Computed values

compound	symmetry	case	theory	calculated bandgap [eV]	experimental value
chalcopyrite MgSiAs2	-	(110) surface plane, 10.5 Å film	HSEsol	1.6	bulk MgSiAs2 (I-42d): band gap = 1.83 eV
Zn3MgSi4N8	No. 1	-	B3LYP	5.4	-
quartz (SiO2)	No. 154	-	HSE06@PBE	7.7	band gap = 9.0 eV (quartz, approximate)
Au2Ag	No. 71	(010) surface plane, 8.2 Å film	PBEsol	0.0	-
Bi2MgO6	No. 31	-	HSE03	0.9	Bi2MgO6 (P42/mnm): band gap = 1.8 eV (approximate, n-type conducting)
AlAs	-	(110) film, about 14 Å thick	HSE06@PBE	1.5	-
Zn3Se2S	No. 44	-	HSE06@PBE	2.5	-
w-BN	-	(10-10) surface plane, 19.9 Å film	PBEsol	3.7	bulk BN (hexagonal, P63/mmc): band gap = 6.4 eV (approximate)
Sn4As3	R-3m	-	PBEsol	0.0	band gap = 0 eV (laitakarite type, a metal, no gap)
Pb2SSe	No. 129	(100) surface plane, 6.4 Å film	WC	0.7	bulk PbS0.5Se0.5 (alloy, Fm-3m): band gap = 0.33 eV (300 K)
WTeSe	No. 186	-	HSE06@PBE	1.2	-
Cu2O	No. 224	-	vdW-DF-cx	0.6	band gap = 2.2 eV (direct)
Hf3CN2	I4/mmm	(110) surface, 6.9 Å film	r2SCAN	0.0	-
Ti2Nb2MnFe7	P3m1	-	LDA	0.0	-
rock-salt ScN	Fm-3m	(001) surface, 6.8 Å film	HSE06+D3(BJ)	1.2	bulk ScN (Fm-3m): band gap = 0.9 eV
ScAlN2	P3m1	-	HSE06	4.4	-